First-principles data

| Compound | Symmetry | Case | experiment | Theory | Calculated direct band gap [eV] |
|---|---|---|---|---|---|
| SnSSe | Pm, no. 6 | ultrathin sheet, 2 monolayers | - | GLLB-SC | 1.669 |
| w-indium nitride(10-10) surface | - | t_film = 6.1 Å | bulk InN (P63mc): band gap 0.7 eV (approximate) | GGA-PBE | 0.579 |
| SiGe(11-20) surface | P3m1, no. 156 | 3.9 Å film with H-terminated surfaces | - | GGA-PBEsol | 2.066 |
| Y2O2Se | P-3m1 | (11-20) surface, 7.7 Å film | - | PBE0@PBE | 3.972 |
| β-Ga2O3 | C2/m | (100) surface, 17.9 Å film | bulk Ga2O3 (β, C2/m): smallest direct gap 4.9 eV (ARPES) | PBE0@PBE | 4.734 |
| portlandite CaH2O2 | - | ultrathin sheet, 2 monolayers | - | HSE06@PBE | 5.347 |
| SnGe2O6(001) surface | C2/c, no. 15 | t_film = 5.3 Å | - | LAK | 1.962 |
| 3R-MoSSe | - | ultrathin sheet, 2 monolayers | - | DFT-LDA | 1.155 |
| AlInO3(11-20) surface | R3c, no. 161 | t_film = 10.3 Å | - | HSE06@PBE | 3.374 |
| MgCdTe2(11-20) surface | P3m1, no. 156 | t_film = 9.3 Å | - | HSE06@PBE | 2.673 |
| NaSi2N3(110) surface | Cmc21, no. 36 | t_film = 4.8 Å | - | DFT-LDA | 3.135 |
| InGaAl2N4 | I-4 | (100) surface, 11.4 Å film | - | GGA-PBE | 0.576 |
| corundum-type indium(III) oxide(0001) surface | - | t_film = 9.8 Å | bulk In2O3 (cubic, Ia-3): band gap 2.8 eV (direct) | r²SCAN | 1.792 |
| HfSSe | P3m1 | sheet, 2 layers | - | HSE06@PBE | 2.537 |
| InGaAlN3(100) surface | P21, no. 4 | t_film = 9.8 Å | - | PBEsol+D3(BJ) | 1.339 |
| MgInAlO4(11-20) surface | R3m, no. 160 | t_film = 8.3 Å | - | optB86b-vdW | 1.756 |
| In3PAsSb(010) surface | Imm2, no. 44 | t_film = 8.9 Å | - | GGA-PBE | 0.573 |
| Ga3As2Sb | I-4m2 | (100) surface, 4.2 Å film | - | BLYP | 0.993 |
| orthorhombic bismuth(III) selenide(100) surface | Pnma, no. 62 | t_film = 11.7 Å | bulk Bi2Se3 (tetradymite, R-3m): band gap 0.27 eV (298 K) | r²SCAN | 1.352 |
| SnGe4STe4(010) surface | Cm, no. 8 | t_film = 4.2 Å | - | DFT-LDA | 0.919 |
| CoSbS (cobalt antimony sulfide) | P213, no. 198 | - | CoSbS (Pbca): band gap 0.69 eV (polycrystal, Arrhenius slope of the intrinsic resistivity above 700 K) | r²SCAN | 0.901 |
| Si3N4 (silicon nitride) | - | (0001)-oriented slab, approximately 7 Å thick | - | HSE06@PBE | 3.322 |
| GaAlN2(100) surface | Pmn21, no. 31 | t_film = 7.9 Å | - | HSE06@PBE | 3.365 |
| stishovite (silica) | P42/mnm, no. 136 | (110) surface plane, t_film = 11.9 Å | bulk SiO2 (P42/mnm): optical gap 8.75 eV (single crystal, 290 K, optical absorption threshold) | HSE06@PBE | 6.074 |